Calculated properties

DFT-r2SCAN gives Sr2NiSO6 (I4/m) a maximum atom-resolved spin moment of 1.711 Bohr magnetons.
LDA+U predicts that rhombohedral Mn2GaLiO6 (R3, rhombohedral) (ferromagnetic order) has a maximum atom-resolved spin moment of 3.078 Bohr magnetons.
DFT (LDA) predicts that CdCl2-type CoCl2 (R-3m) has a maximum atom-resolved spin moment of 2.378 Bohr magnetons. When it is measured, the ordered moment is 3.1 μB (rhombohedral, for Co, neutron diffraction).
DFT-r2SCAN predicts that NiSeO3 (Pnma) (-4.5% biaxial strain in the (001) plane) (remark: not the ground state) has a maximum atom-resolved spin moment of 1.689 Bohr magnetons, a strain-induced change in total energy of 28.62 meV atom⁻¹ and an average in-plane normal stress (+ tensile, − compressive) of -9.922 GPa. In experiments on unstrained NiSeO3 (Pnma), the ordered moment is 2.11 μB (for Ni, 2.3 K, neutron powder diffraction).
TASK predicts that tetragonal FeBiO3 (P4mm, tetragonal) has a maximum atom-resolved spin moment of 4.049 Bohr magnetons. Measurements on FeBiO3 (R3c) find an ordered moment of 3.75 μB (for Fe).
DFT-HSE06 predicts that orthorhombic Cr3BaO4 (Cmmm, orthorhombic) (remark: not the ground state) has a maximum atom-resolved spin moment of 3.573 Bohr magnetons.
DFT-HSE06 predicts that B1 TbTe (biaxially strained by +2% in the (110) plane, cell otherwise fixed) has a maximum atom-resolved spin moment of 5.992 Bohr magnetons.
DFT-r2SCAN predicts that monoclinic CrCsSb2S7 (C2, monoclinic) (parallel spin alignment) (remark: doubtful: the cell isn't fully relaxed) has a maximum atom-resolved spin moment of 2.763 Bohr magnetons.
DFT-PBEsol predicts that rhombohedral Bi2FeSrO6 (R3, rhombohedral) (uniaxial strain ε = +1% along [0001]) has a maximum atom-resolved spin moment of 3.735 Bohr magnetons, a strain-induced change in total energy of 0.281 meV atom⁻¹ and a uniaxial normal stress (compression negative) of 0.748 GPa.
AM05 gives trigonal Mn2N (P-31m, trigonal) (uud state) a maximum atom-resolved spin moment of 1.528 Bohr magnetons. As measured, Mn2N (orthorhombic, Pbcn) has an ordered moment of 1.6 μB (for Mn, 120 K).
PBE0-1/3 predicts that tetragonal CoCs5SO2 (P4/mmm, tetragonal) has a maximum atom-resolved spin moment of 1.959 Bohr magnetons.
DFT-HSE06 predicts that tetragonal HoAgRb2F6 (I4/m, tetragonal) (using the Rb2NaHoF6 cell parameters) has a maximum atom-resolved spin moment of 3.926 Bohr magnetons.